DFT results

EAM (force field) gives intermetallic NiCu5Al2 (space group R-3m, no. 166) (biaxially strained by -3% in the (11-20) plane) a volume per atom of 13 Å3/atom.

DFT (PBEsol) predicts that sarcopside-type Ni3P2O8 (space group P21/c) (at 6 GPa) has a volume per atom of 10 Å3/atom. Measurements on Ni3P2O8 (P21/c) at ambient pressure find a volume of 10.65 Å³/atom (diffraction).

DFT (LDA) predicts that hexagonal ReB2 (space group P63/mmc) has a volume per atom of 9 Å3/atom. Experimentally, ReB2 (P63/mmc) has a volume of 9.08 Å³/atom (diffraction).

AM05 predicts that rock-salt BaSe (+3.6% [111] uniaxial strain) has a volume per atom of 36 Å3/atom. In the lab, unstrained BaSe (Fm-3m) shows a volume of 35.94 Å³/atom (diffraction).

DFT (PBEsol) predicts that Sn2GeC (space group Cm) has a volume per atom of 19 Å3/atom.

DFT (PBEsol) predicts that K2TeCl6 (space group Fm-3m, no. 225) (at 1 GPa) has a volume per atom of 27 Å3/atom. In the lab, K2TeCl6 (Fm-3m) at ambient pressure shows a volume of 28.96 Å³/atom (diffraction).

PET-OMat-S (machine-learned potential) predicts that Cd5Se2Te3 (space group I-4m2, no. 119) (at 4 GPa) has a volume per atom of 31 Å3/atom.

MACE-MPA-0 (machine-learned potential) predicts that SiC4 (space group R3m, no. 160) has a volume per atom of 8 Å3/atom.

SevenNet-l3i5 (machine-learned potential) gives In5NAs4 (space group Cm) a volume per atom of 26 Å3/atom.

DFT (LDA) gives rock-salt ZrN (biaxially strained by +2% in the (001) plane) a volume per atom of 12 Å3/atom. Experiment gives unstrained ZrN (Fm-3m) a volume of 11.99 Å³/atom (diffraction).

DFT (PBEsol) predicts that Li8GeO6 (space group R-3, no. 148) has a volume per atom of 8 Å3/atom. Experiment gives Li8GeO6 (P63cm) a volume of 9.37 Å³/atom (diffraction).

MACE-MPA-0 (machine-learned potential) predicts that WTiO4 (space group Pmn21) (at 4 GPa) (remark: doubtful: it relaxed to a cell whose proportions differ from the given one's by over 8%) has a volume per atom of 11 Å3/atom.

DFT (PBEsol) predicts that NiSb (space group Cmcm) has a volume per atom of 17 Å3/atom. In the lab, NiSb (P63/mmc) shows a volume of 17.28 Å³/atom (diffraction).

DFT (PBE) predicts that GeSi2N4 (space group Imma) (+1.6% biaxial strain in the (001) plane) has a volume per atom of 9 Å3/atom.

DFT (PBEsol) predicts that intermetallic TaNbCo3Cu3 (space group P-6m2, no. 187) (biaxially strained by +1.2% in the (11-20) plane) has a volume per atom of 12 Å3/atom.

MACE-MPA-0 (machine-learned potential) predicts that the manganese zinc telluride MnZnTe2 (space group P-4m2, no. 115) (remark: not the ground state) has a volume per atom of 31 Å3/atom.

DFT (PBEsol) predicts that intermetallic LaRu3Pb2 (space group P6/mmm, no. 191) (at 1.5 GPa) has a volume per atom of 20 Å3/atom.

DFT (PBEsol) predicts that SiC (space group P63/mmc) has a volume per atom of 11 Å3/atom. In the lab, SiC (27-layer polytype, R3m) shows a volume of 10.34 Å³/atom (diffraction).

DFT (LDA) gives Sb2S3 (space group R-3m) a volume per atom of 23 Å3/atom. In experiments on Sb2S3 (Pnma), the volume is 24.25 Å³/atom (173 K, diffraction).

DFT (LDA) gives Ti2SiGe (space group P-6m2, no. 187) (biaxially strained by +1% in the (11-20) plane) a volume per atom of 17 Å3/atom.

SevenNet-0 (machine-learned potential) gives NdSH (space group P4/nmm, no. 129) a volume per atom of 17 Å3/atom.

DFT (PBEsol) gives the tantalum niobium nitride Ta2NbN3 (space group P3, no. 143) a volume per atom of 11 Å3/atom.

DFT (PBEsol) gives the magnesium zinc oxide MgZn2O3 (space group Cc, no. 9) a volume per atom of 12 Å3/atom.

SevenNet-0 (machine-learned potential) gives Cd10SSe9 (space group Cm, no. 8) a volume per atom of 30 Å3/atom.